r²SCAN predicts that TiAlTa2C4 [P2/m, #10] has a unit-cell edge length a of 5.361 Å, a length of lattice vector b of 3.104 Å and a cell length c of 5.382 Å.
r²SCAN predicts that a P dopant on a N site (P(N)) (site 7 of 7) in V2W6CN7 [P3m1, #156] (dopant: P, 14.3%) has a unit-cell edge length a of 2.876 Å, a cell length c of 23.03 Å, a mean dopant-site bond length (CN = 6) of 2.376 Å and a relative variation of the volume per atom of 4.933 %.
r²SCAN predicts that CsAgO [I4/mmm, #139] has a unit-cell edge length a of 10.26 Å and a cell length c of 6.193 Å. As measured, it has a = 10.243, c = 6.168 Å (diffraction).
HSE06 gives Nb2O5 [C2/m, #12] a unit-cell edge length a of 8.469 Å and a length of lattice vector b of 6.660 Å.
r²SCAN predicts that Sr substituting for Y (site 1 of 3) in Y3Sc2InN6 [C2] (1 in 9) has a unit-cell edge length a of 5.864 Å, a length of lattice vector b of 10.08 Å, a cell length c of 5.821 Å, a mean dopant-site bond length (CN = 6) of 2.501 Å and a relative variation of the volume per atom of 1.325 %.
HSE06 predicts that Se substituting for O (site 4 of 4) in LaTaO4 [Cmc21] (12.5% Se) has a unit-cell edge length a of 3.930 Å, a length of lattice vector b of 16.51 Å, a cell length c of 5.783 Å, a mean dopant-site bond length (CN = 2) of 2.727 Å and a relative variation of the volume per atom of 12.78 %.
r²SCAN gives In substituting for Ga in SrCaPdGa [C2] (1 in 7) a unit-cell edge length a of 4.402 Å, a length of lattice vector b of 11.53 Å, a cell length c of 4.426 Å, a mean dopant-site bond length (CN = 2) of 2.717 Å and a relative variation of the volume per atom of 1.351 %.
r²SCAN gives TiMoNi2Al4 [Pmm2, #25] a unit-cell edge length a of 2.804 Å, a length of lattice vector b of 4.345 Å and a cell length c of 9.060 Å.
r²SCAN gives a C dopant on a N site (CN) in InBN2 [I-42d, #122] (on 1 of 16 sublattice sites) a unit-cell edge length a of 4.514 Å, a cell length c of 7.649 Å, a mean dopant-site bond length (CN = 2) of 1.646 Å and a relative variation of the volume per atom of 0.999 %.
PBEsol predicts that a Li dopant on a Ge site (LiGe) (next to 3 Se and 3 Te) in Sn2Ge2SeTe3 [R3m, #160] (on 1 of 8 sublattice sites) has a unit-cell edge length a of 4.214 Å, a cell length c of 42.27 Å, a mean dopant-site bond length (CN = 6) of 2.904 Å and a relative variation of the volume per atom of -1.580 %.
r²SCAN predicts that a Cl dopant on a Se site (Cl(Se)) in VSnS3Se [Ima2, #46] (dopant: Cl, 16.7%) has a unit-cell edge length a of 7.614 Å, a length of lattice vector b of 10.33 Å, a cell length c of 6.828 Å, a mean dopant-site bond length (CN = 4) of 2.839 Å and a relative variation of the volume per atom of 0.366 %.
PBEsol predicts that a film with its surfaces parallel to the (101) planes of Mg3AuAg2 (~9 Å slab cut parallel to the {310} planes of the cubic parent structure) has a unit-cell edge length a of 3.307 Å, a length of lattice vector b of 10.18 Å, a mean NN distance of 2.770 Å and a geometric thickness (center to center of the outermost atoms) of 8.070 Å.